{"compound": "Al4N3P", "space_group": "Pm", "system": "under biaxial strain of +1.5% in the (001) plane", "method": "HISS", "calculated smallest direct gap [eV]": 2.144, "energy relative to the unstrained cell [meV/atom]": 5.552, "mean in-plane stress, positive in tension [GPa]": 4.771}
{"compound": "GaAlSe2", "space_group": "P-6m2", "method": "r²SCAN+D3(BJ)", "calculated smallest direct gap [eV]": 1.885}
{"compound": "barium lanthanum silver sulfide BaLaAgS3", "space_group": "Cmcm", "method": "DD-r²SCANH", "calculated smallest direct gap [eV]": 3.446}
{"compound": "francium silver bromide FrAg4Br5", "space_group": "Immm", "method": "HSE06 hybrid DFT", "calculated smallest direct gap [eV]": 2.028, "hole mass (harmonic mean over directions) [m_e]": 0.647}
{"compound": "chalcopyrite MgSiAs2", "space_group": "I-42d", "system": "shear strain of +5.4% between the [001] and [100] directions", "measured": "unstrained MgSiAs2 (I-42d): optical gap = 1.83 eV (at an unstated temperature)", "method": "r2SCAN meta-GGA", "calculated smallest direct gap [eV]": 1.378}
{"compound": "w-BN", "space_group": "P63mc", "system": "-1.2% uniaxial strain along [11-20]", "measured": "BN (hexagonal (layered), P63/mmc): smallest direct gap = 6.42 eV (film, 300 K, photocurrent excitation spectroscopy)", "method": "DD-r²SCANH", "calculated smallest direct gap [eV]": 10.83}
{"compound": "mercury cadmium telluride HgCd2Te3", "space_group": "Pmn2_1", "method": "GW (G0W0@r²SCAN)", "calculated smallest direct gap [eV]": 0.763}
{"compound": "Au3TaSSe3", "space_group": "R3m", "method": "DFT (PBEsol)", "calculated smallest direct gap [eV]": 0.838}
{"compound": "B8P5Sb3", "space_group": "Pm", "method": "ωB97X", "calculated smallest direct gap [eV]": 5.532}
{"compound": "CO2", "space_group": "Pa-3", "method": "rev-vdW-DF2", "calculated smallest direct gap [eV]": 6.808}
{"compound": "HP1-SiS2", "system": "+1.6% uniaxial strain parallel to [010]", "method": "N12-SX", "calculated smallest direct gap [eV]": 4.615}
{"compound": "TiOsTe", "space_group": "F-43m", "system": "on the lattice of TiFeTe", "method": "GLLB-SC", "calculated smallest direct gap [eV]": 2.187}
{"compound": "calcium lead titanium oxide CaPbTi2O6", "space_group": "Pmm2", "method": "DFT-LDA", "calculated smallest direct gap [eV]": 2.876}
{"compound": "beta-InSe", "system": "+1% uniaxial strain parallel to [1-100]", "measured": "InSe (P63/mmc): band gap = 1.34 eV (as the energy of the lowest free exciton, at 17 K, by optical absorption, on a single crystal)", "method": "r²SCAN+D3(BJ)-ATM", "calculated smallest direct gap [eV]": 0.807}
{"compound": "scandium aluminum nitride Sc2AlN3", "space_group": "P-3m1", "method": "r²SCAN0", "calculated smallest direct gap [eV]": 4.065}
{"compound": "Al2GeTe", "space_group": "I-42d", "system": "shear strain of +2.25% between the [100] and [001] directions", "method": "B3LYP+SOC", "calculated smallest direct gap [eV]": 2.078}
{"compound": "magnesium mercury sulfide Mg3HgS4", "space_group": "P-43m", "system": "under biaxial strain of +2% in the (110) plane", "method": "HSE06 hybrid DFT", "calculated smallest direct gap [eV]": 2.784}
{"compound": "indium gallium aluminum arsenide In3GaAl2As6", "space_group": "P3m1", "method": "HSE06 hybrid DFT", "calculated smallest direct gap [eV]": 0.777}
{"compound": "lanthanum yttrium lutetium oxide LaY2LuO6", "space_group": "P3m1", "method": "DD-r²SCANH", "calculated smallest direct gap [eV]": 6.701}
{"compound": "Na5CuO2Te", "space_group": "P4/mmm", "method": "DD-r²SCANH", "calculated smallest direct gap [eV]": 3.602}
{"compound": "rubidium potassium technetium oxide Rb2KTcO4", "space_group": "I-4", "system": "at p = 7.5 GPa", "method": "r²SCAN0", "calculated smallest direct gap [eV]": 3.764}
{"compound": "rubidium nitride RbN3", "space_group": "P4/mmm", "method": "r2SCAN meta-GGA", "calculated smallest direct gap [eV]": 4.236}
{"compound": "Ca4AsBiO", "space_group": "I4mm", "method": "HSE06 hybrid DFT", "calculated smallest direct gap [eV]": 1.951, "hole mass (harmonic mean over directions) [m_e]": 0.281}
{"compound": "MoN2", "space_group": "P-6m2", "system": "at 10 GPa", "method": "DFT (PBEsol)", "calculated smallest direct gap [eV]": 1.388}